Calculated properties

Cu$_3$Nb$_2$O$_8$ in P-1 by HSE -> largest atom-resolved magnetic moment 0.75 Bohr magnetons, saturation magnetisation μ_0M_s 0.00 T, energetic preference for ferromagnetism over the lowest-lying alternative ordering -4 meV per magnetic atom; vs experiment: ordered moment = 0.89 μB (for Cu, the larger of two copper sites' moments, at 1.6 K, by neutron diffraction, on a powder)
BaSr$_2$Mn$_2$Si$_4$O$_{14}$ in C2 by r²SCAN (remark: the magnetic order is undecided) -> largest atom-resolved magnetic moment 3.25 Bohr magnetons, saturation magnetisation μ_0M_s 0.32 T, energetic preference for ferromagnetism over the lowest-lying alternative ordering 0.0 meV per magnetic atom
VZn$_2$ in I4/mmm by r²SCAN+rVV10 -> largest atom-resolved magnetic moment 1.57 Bohr magnetons, saturation magnetisation μ_0M_s 0.00 T, abs(P(E$_F$)) 0.00 %, energetic preference for ferromagnetism over the lowest-lying alternative ordering -128 meV per magnetic atom
MnSc$_2$O$_4$ in Fd-3m by r²SCAN+U -> largest atom-resolved magnetic moment 4.12 Bohr magnetons, saturation magnetisation μ_0M_s 0.00 T, energetic preference for ferromagnetism over the lowest-lying alternative ordering -6 meV per magnetic atom
Mn$_{13}$Fe$_2$ in P-1 by r²SCAN -> largest atom-resolved magnetic moment 3.71 Bohr magnetons, saturation magnetisation μ_0M_s 0.00 T, abs(P(E$_F$)) 0.00 %
Gd3FeO6 in Cmc21 by r²SCAN+rVV10 (remark: the magnetic order is undecided) -> largest atom-resolved magnetic moment 6.86 Bohr magnetons, saturation magnetisation μ_0M_s 0.76 T, energetic preference for ferromagnetism over the lowest-lying alternative ordering -16 meV per magnetic atom
CaFeO$_2$ in P-42$_1$m by r²SCAN -> largest atom-resolved magnetic moment 3.23 Bohr magnetons, saturation magnetisation μ_0M_s 0.00 T, energetic preference for ferromagnetism over the lowest-lying alternative ordering -102 meV per magnetic atom
Ni$_4$O(PO$_4$)$_2$ in P2$_1$/c by r²SCAN+U (remark: the magnetic order is undecided) -> largest atom-resolved magnetic moment 1.72 Bohr magnetons, saturation magnetisation μ_0M_s 0.30 T, energetic preference for ferromagnetism over the lowest-lying alternative ordering -5 meV per magnetic atom
FeAs2O6 in P-31m by r²SCAN+U -> largest atom-resolved magnetic moment 3.55 Bohr magnetons, saturation magnetisation μ_0M_s 0.00 T, energetic preference for ferromagnetism over the lowest-lying alternative ordering -4 meV per magnetic atom
LaCu$_2$O$_4$ in C2/c by r²SCAN+U (remark: the magnetic order is undecided) -> largest atom-resolved magnetic moment 0.63 Bohr magnetons, saturation magnetisation μ_0M_s 0.14 T, energetic preference for ferromagnetism over the lowest-lying alternative ordering 1 meV per magnetic atom
GdV$_2$O$_4$ in I4$_1$/amd by r²SCAN (remark: the magnetic order is undecided) -> largest atom-resolved magnetic moment 6.82 Bohr magnetons, saturation magnetisation μ_0M_s 0.00 T, abs(P(E$_F$)) 0.00 %, energetic preference for ferromagnetism over the lowest-lying alternative ordering -63 meV per magnetic atom
Heusler Fe$_2$MnSi by r²SCAN -> largest atom-resolved magnetic moment 2.75 Bohr magnetons, saturation magnetisation μ_0M_s 0.00 T, abs(P(E$_F$)) 0.00 %, energetic preference for ferromagnetism over the lowest-lying alternative ordering -49 meV per magnetic atom; vs experiment: saturation moment per atom = 0.583 μB (L2_1)
CuPdO2 in Pmmm by r²SCAN -> largest atom-resolved magnetic moment 0.51 Bohr magnetons, saturation magnetisation μ_0M_s 0.00 T, abs(P(E$_F$)) 0.00 %, energetic preference for ferromagnetism over the lowest-lying alternative ordering -31.6 meV per magnetic atom
ZnCrF6 in R-3 by r²SCAN+U -> largest atom-resolved magnetic moment 1.65 Bohr magnetons, saturation magnetisation μ_0M_s 0.24 T, energetic preference for ferromagnetism over the lowest-lying alternative ordering 1 meV per magnetic atom
FeO in Immm by r²SCAN+U (remark: the magnetic order is undecided) -> largest atom-resolved magnetic moment 3.45 Bohr magnetons, saturation magnetisation μ_0M_s 0.00 T; vs experiment: FeO (Fm-3m): ordered moment = 4.03 μB (for Fe, for the composition Fe₀.₉₉O, at 8 K, by neutron diffraction, on a powder)
Ta$_6$Co$_7$ in R-3m by r²SCAN+rVV10 -> largest atom-resolved magnetic moment 1.66 Bohr magnetons, saturation magnetisation μ_0M_s 0.00 T, abs(P(E$_F$)) 0.00 %, energetic preference for ferromagnetism over the lowest-lying alternative ordering -34 meV per magnetic atom
EuIrSi$_3$ in I4mm by r²SCAN -> largest atom-resolved magnetic moment 6.66 Bohr magnetons, saturation magnetisation μ_0M_s 0.00 T, abs(P(E$_F$)) 0.00 %, energetic preference for ferromagnetism over the lowest-lying alternative ordering -9 meV per magnetic atom
ThCo$_2$Ga$_3$ in P6/mmm by r²SCAN -> largest atom-resolved magnetic moment 0.76 Bohr magnetons, saturation magnetisation μ_0M_s 0.00 T, abs(P(E$_F$)) 0.00 %, energetic preference for ferromagnetism over the lowest-lying alternative ordering -19 meV per magnetic atom
Sc$_3$Fe$_7$B$_2$ in R-3m by r²SCAN -> largest atom-resolved magnetic moment 2.62 Bohr magnetons, saturation magnetisation μ_0M_s 0.97 T, abs(P(E$_F$)) 4 %, energetic preference for ferromagnetism over the lowest-lying alternative ordering 20 meV per magnetic atom
Sc$_7$Ga$_2$Te$_2$ in Imm2 by r²SCAN+rVV10 -> largest atom-resolved magnetic moment 0.32 Bohr magnetons, saturation magnetisation μ_0M_s 0.00 T, abs(P(E$_F$)) 0.00 %, energetic preference for ferromagnetism over the lowest-lying alternative ordering -5 meV per magnetic atom
La2Rh in R-3m by r²SCAN (remark: the magnetic order is undecided) -> largest atom-resolved magnetic moment 0.04 Bohr magnetons, saturation magnetisation μ_0M_s 0.05 T, abs(P(E$_F$)) 2 %
LuMoO$_4$ in C2/c by r²SCANh -> largest atom-resolved magnetic moment 0.47 Bohr magnetons, saturation magnetisation μ_0M_s 0.00 T, energetic preference for ferromagnetism over the lowest-lying alternative ordering -4 meV per magnetic atom
SrCuCdF$_7$ in P2$_1$/c by r²SCAN+U -> largest atom-resolved magnetic moment 1.21 Bohr magnetons, saturation magnetisation μ_0M_s 0.00 T, energetic preference for ferromagnetism over the lowest-lying alternative ordering -2 meV per magnetic atom
BiCoO(AsO4) in P-1 by r²SCAN+U -> largest atom-resolved magnetic moment 2.60 Bohr magnetons, saturation magnetisation μ_0M_s 0.00 T, energetic preference for ferromagnetism over the lowest-lying alternative ordering -4 meV per magnetic atom
TiCrC$_2$ in R-3m by r²SCAN (remark: the magnetic order is undecided) -> largest atom-resolved magnetic moment 1.77 Bohr magnetons, saturation magnetisation μ_0M_s 0.55 T, abs(P(E$_F$)) 70 %, energetic preference for ferromagnetism over the lowest-lying alternative ordering 1 meV per magnetic atom
NaV(HAsO$_4$)(AsO$_4$) in Pc by r²SCAN+U (remark: the magnetic order is undecided) -> largest atom-resolved magnetic moment 0.80 Bohr magnetons, saturation magnetisation μ_0M_s 0.08 T, energetic preference for ferromagnetism over the lowest-lying alternative ordering 0.0 meV per magnetic atom
Cu2MnAl Heusler alloy in Fm-3m by r²SCAN -> largest atom-resolved magnetic moment 3.73 Bohr magnetons, saturation magnetisation μ_0M_s 0.86 T, abs(P(E$_F$)) 9 %, energetic preference for ferromagnetism over the lowest-lying alternative ordering 96 meV per magnetic atom; vs experiment: ordered moment = 4 μB (Heusler, for Mn), saturation magnetisation = 0.912 T (0 K)
V$_2$Si$_2$O$_7$ in P-1 by r²SCAN+U -> largest atom-resolved magnetic moment 1.55 Bohr magnetons, saturation magnetisation μ_0M_s 0.00 T, energetic preference for ferromagnetism over the lowest-lying alternative ordering -4 meV per magnetic atom
ZnV$_3$O$_7$ in Pnma by r²SCAN+U -> largest atom-resolved magnetic moment 0.73 Bohr magnetons, saturation magnetisation μ_0M_s 0.26 T, energetic preference for ferromagnetism over the lowest-lying alternative ordering 1 meV per magnetic atom
Ba$_4$FeIrO$_8$ in Cmmm by r²SCAN -> largest atom-resolved magnetic moment 3.79 Bohr magnetons, saturation magnetisation μ_0M_s 0.00 T, energetic preference for ferromagnetism over the lowest-lying alternative ordering -4 meV per magnetic atom
Dy$_2$Cr$_2$C$_3$ in C2/m by r²SCAN (remark: 4f moments left out) -> largest atom-resolved magnetic moment 0.76 Bohr magnetons, saturation magnetisation μ_0M_s 0.00 T, abs(P(E$_F$)) 0.00 %, energetic preference for ferromagnetism over the lowest-lying alternative ordering -8 meV per magnetic atom
Co$_2$Se$_2$ICl in Pmm2 by r²SCAN+rVV10 (remark: the magnetic order is undecided) -> largest atom-resolved magnetic moment 0.28 Bohr magnetons, saturation magnetisation μ_0M_s 0.00 T, energetic preference for ferromagnetism over the lowest-lying alternative ordering -1 meV per magnetic atom